C5H6Cl2GaN (P-1): theory against experiment

### Volume
| source | value | notes |
|---|---|---|
| r2SCAN+rVV10 | 12.61 Å³/atom | calculated |
| measured | 13.29 Å³/atom | 143 K, diffraction |